CdHgZn2Te4 in R3m by r2SCAN => calculated band gap 0.65 eV
YAlO₃ in Imma, -3% [100] uniaxial strain by HSE06 => calculated band gap 5.98 eV
Rh2O3(II)-type In₂O₃, +1.5% axial strain along [010] at fixed cross-section by LDA => calculated band gap 0.73 eV [observed: unstrained In2O3 (cubic bixbyite, Ia-3): band gap = 2.9 eV]
Y₆WO₁₂ in R-3, +1.2% [0001] uniaxial strain by DD-RSH-CAM => calculated band gap 6.03 eV
WGe2 in I4/mmm, +2% biaxial strain in the (001) plane by HSE06 => calculated band gap 0.00 eV
InAl₃Ga₂N₆ in Cm, biaxial ε_∥ = +3%, (001) plane by LDA => calculated band gap 2.03 eV
Cu₃TaS₂Te₂ in Cmm2, -3% [010] uniaxial strain by r2SCAN => calculated band gap 1.41 eV
AgAlSiSe₄ in I-4, +2% [001] uniaxial strain by HISS => calculated band gap 3.38 eV
ordered GaSe₀.₇₅S₀.₂₅ in Cm by BEEF-vdW => calculated band gap 1.09 eV
Pb₄CGe₃ in P3m1 by HISS => calculated band gap 0.00 eV
Na2NiO2 in P-3m1 by HSE06 => calculated band gap 0.00 eV
TiSi₂C₃ in Pmm2 by LDA => calculated band gap 1.09 eV